Simulation summary

## K6S4Zn (P63mc), ε_[11-20] = +1.5%, uniaxial
GGA-PBE results
volume per atom: 29.9 Å³/atom

## GeSi3Ti4 (P2/m)
r²SCAN results
volume per atom: 14.8 Å³/atom

## B1 hafnium mononitride
r²SCAN results
volume per atom: 11.6 Å³/atom
experiment: volume 11.53 Å³/atom (diffraction)

## Fe3Pt4Ni5 (Amm2), +3% biaxial strain in the (010) plane
EAM (force field) results
volume per atom: 12.4 Å³/atom

## AuScZn2 (Fm-3m)
PET-MAD-S 1.6 (machine-learned potential) results
volume per atom: 16.1 Å³/atom

## GeO8Si2Ti (P-1), at 4 GPa
PET-OMAD-S (machine-learned potential) results
volume per atom: 8.7 Å³/atom

## β-SnS (Cmcm)
rev-vdW-DF2 results
volume per atom: 24.1 Å³/atom
experiment: SnS (Pnma): volume 24.31 Å³/atom (diffraction)

## 2H-tungsten diselenide (P63/mmc), at 6 GPa
DFT-LDA results
volume per atom: 17.9 Å³/atom
experiment: WSe2 (P63/mmc) at ambient pressure: volume 20.15 Å³/atom (diffraction)